DFT (r2SCAN) gives Cd3HgSTe3 [Pm, monoclinic] (under an applied pressure of 3 GPa) a volume of 30.8 Å3/atom.
DFT (LDA) predicts that As3Ga2In2Sb [P3m1, trigonal] has an elastic modulus C44 of 23.92 GPa, a Voigt-Reuss-Hill Poisson ratio ν_VRH of 0.291, an empirically estimated Vickers hardness of 4.305 GPa, an aggregate compressional wave velocity VP of 4.142 km/s, a polycrystalline shear wave velocity of 2.248 km/s and a Debye temperature from elastic constants of 251.0 K.
HSE06+D3 predicts that InCl2Br [C2/m] has a volume of 29.2 Å3/atom.
hybrid DFT (HSE06) predicts that MoVZr [P3m1, trigonal] has a heat of formation of 0.11 eV/atom.
hybrid DFT (HSE06) predicts that ScRhAg2 [I4/mmm] has a calculated Eg of 0.00 eV.
SevenNet-0 (machine-learned potential) predicts that In2N5Sc2Y [I4/mmm, tetragonal] has a lowest zone-center optical phonon frequency (negative if imaginary) of 86.29 cm^-1.
DFT-PBEsol gives GaIn3P2Sb2 [R3m, rhombohedral] a lowest zone-center optical phonon frequency (negative if imaginary) of 29.50 cm^-1.
DFT (r2SCAN) gives CN2Nb3 [Ima2, orthorhombic] a volume of 11.7 Å3/atom.
hybrid DFT (HSE06) gives YCuP [P-62m] a calculated Eg of 0.00 eV.
rVV10 gives AlGa2La3Si3Sr3 [C2, monoclinic] a calculated Eg of 0.00 eV.
PET-OMat-S (machine-learned potential) gives AlSb [P63/mmc] (remark: doubtful: it relaxed to a cell whose proportions differ from the given one's by over 8%) a volume of 23.8 Å3/atom. Experiment gives AlSb (F-43m) a volume of 28.86 Å³/atom (diffraction).
HISS+SOC gives Ga5Ti2Zn [Cmmm, orthorhombic] a volume of 15.3 Å3/atom.
DFT-PBEsol predicts that Gd5AsSb4 [I4/mmm] has a bulk modulus of 64 GPa.
HSE12s predicts that GaIn3Pd6Ti2 [Cmmm, orthorhombic] has an electronic density of states near the Fermi level (within about 0.4 eV) of 0.336 states/eV per atom.
DFT (LDA) predicts that AlGaSc6Si4 [C2/m, monoclinic] (-1.6% (001) biaxial strain) has an electronic density of states near the Fermi level (within about 0.4 eV) of 0.564 states/eV per atom.
hybrid DFT (HSE06) gives NaNCO [R3m] a calculated minimum direct band gap of 6.114 eV.
DFT-PBEsol gives InAl7N5AsP2 [Pm] a bulk modulus of 120 GPa.
hybrid DFT (HSE06) gives Co6CuRuAl4 [I4mm] (remark: doubtful: it relaxed to a cell whose proportions differ from the given one's by over 8%) a calculated Eg of 0.00 eV.
hybrid DFT (HSE06) predicts that C3GeSi4 [P-43m, cubic] (+0.8% (001) biaxial strain) has a strain energy of 1.652 meV per atom and an average in-plane normal stress (+ tensile, − compressive) of 2.616 GPa.
hybrid DFT (HSE06) predicts that stannous bromide [C2/m, monoclinic] (ε_[100] = -0.75%, uniaxial) has a calculated Eg of 2.46 eV. Measurements on unstrained SnBr2 (Pnma) find a band gap of 3.4 eV (powder, 300 K, diffuse reflectance).
DFT (LDA) gives SnSe [P3m1] (+2.4% biaxial strain in the (0001) plane, other dimensions held) (remark: doubtful: it relaxed to a cell whose proportions differ from the given one's by over 8%; without LO-TO splitting) a maximum zone-center phonon frequency (no LO-TO splitting) of 155 cm^-1.
sX-LDA gives Ca3AlGa2Si2NbO14 [C2] (+1% uniaxial strain along [100], other dimensions held) a calculated minimum direct band gap of 5.367 eV.
SevenNet-0 (machine-learned potential) gives Ba3In2O5Se [P4/mmm, tetragonal] a heat of formation of -2.08 eV/atom.
WC gives BeHg3S4 [I-42m, tetragonal] an electron band mass of 0.06 m_0.